calcium acetylide (001) (Cmcm, orthorhombic), 11.9 Å film by PBE -> surface energy per unit area 1.03 J/m2
In4PAs2Sb (Pmm2, orthorhombic), neutral Sb vacancy, 32-atom cell by PBEsol0 (remark: doubtful) -> calculated largest energy gap near the Fermi level 1.005 eV, total magnetization of the cell 1 Bohr magnetons
wurtzite aluminium antimonide (10-10) (P63mc, hexagonal), 7.5 Å film by PBE0@PBE -> ionization potential 5.58 eV; vs experimental value: AlSb (phase not stated): ionisation energy 5.22 eV (photothreshold)
Ta3Ge4Si2 (C2, monoclinic) by PBEsol -> atomic volume 15.3 A^3/atom
tungsten monophosphide, (100) slab, about 9 Å thick, with Sb for the outermost P by PW91 -> calculated band gap 0.00 eV
SeS (P4/mmm), (001) surface, 11.0 Å film by LDA -> electronic DOS in a window of about ±0.2 eV centered on the Fermi energy 0.435 states/eV per atom
1T-nickel ditelluride (10-10), 10.0 Å film by PBEsol -> mean NN distance 2.504 Å, slab thickness between the outermost nuclei 8.631 Å, smallest interatomic separation 2.500 Å
IrAl (R-3m, rhombohedral), neutral Al antisite on the Ir site, 32-atom cell by r²SCAN -> electronic DOS in a window of about ±0.4 eV centered on the Fermi energy 0.508 states/eV per atom
TaCr3CN3 (P3m1, trigonal), P dopant on a C site, 1 in 4 by MACE-MPA-0 (machine-learned potential) -> energy of substitution -0.06 eV
In8CuAu (010) (C222, orthorhombic), 6.0 Å film by LDA (remark: doubtful) -> electronic DOS in a window of about ±0.2 eV centered on the Fermi energy 0.442 states/eV per atom
W3MoTaY (R3m, rhombohedral) by r²SCAN (remark: doubtful: it includes the strain energy of another functional's geometry) -> mixing energy relative to YTaW4 and YTaMo4 in the F-43m structure 3.432 meV atom⁻¹
NiAs-type aluminium arsenide, neutral Al interstitial, 72-atom cell by PBE -> electronic DOS in a window of about ±0.4 eV centered on the Fermi energy 0.161 states/eV per atom
rocksalt calcia by PBEsol -> atomic volume 13.6 A^3/atom; vs experimental value: volume 13.95 Å³/atom (298 K, diffraction)
Bi2AlGa (P3m1, trigonal) by PBEsol -> C44 17.46 GPa
MoWS3Se (P3m1, trigonal), Bi dopant on a Se site (next to 3 W), 25% Bi by PBE+D3(BJ) -> cell parameter a 3.182 Å, lattice parameter c 24.87 Å, ⟨dNN⟩ (dopant site, 3-fold coordination) 2.956 Å, volumetric strain based on volume per atom 1.552 %
Nb2TaB2 (P4/mbm, tetragonal) by PET-OMat-S (machine-learned potential) -> bulk modulus B0 252 GPa
rutile-type silicon dioxide, Ge dopant on a Si site, 1 in 8 by HSE06@PBE -> calculated largest energy gap near the Fermi level 6.532 eV, calculated occupied-unoccupied gap 6.532 eV; vs experimental value: undoped SiO2 (P42/mnm): optical gap 8.75 eV (single crystal, 290 K, optical absorption threshold)
GaAlIn2O6 (Cm, monoclinic) by PBEsol -> mass density 6.175 g cm⁻³, mean NN distance 1.927 Å, cell length b 3.168 Å, lattice parameter c 5.978 Å, β (conventional cell) 96.86 deg, average bond length from Ga to its 4 closest atoms 1.881 Å
Ag2La (Imma, orthorhombic), Mg dopant on an Ag site, 1 in 16 by PBE (remark: doubtful: it includes the strain energy of another functional's geometry) -> energy of substitution 0.17 eV
TlYMg (10-10) (P-62m, hexagonal), 19.6 Å film by MACE-MPA-0 (machine-learned potential) -> surface energy per unit area 1.02 J/m2
zincblende gallium(III) antimonide (110) (F-43m, cubic), 6.5 Å film by PBEsol -> surface energy per unit area 0.59 J/m2
TaNbP2 (Imm2), (100) surface, 8.3 Å film by PBE -> surface energy per unit area 2.72 J/m2
In2PSb (R3m, rhombohedral), Sn dopant on a Sb site, 1 in 7 by PBEsol -> electronic DOS in a window of about ±0.4 eV centered on the Fermi energy 0.149 states/eV per atom
CoPdNiSi6 (Imm2), (100) surface, 5.7 Å film by r²SCAN -> mean NN distance 2.314 Å, slab thickness between the outermost nuclei 3.933 Å, smallest interatomic separation 2.268 Å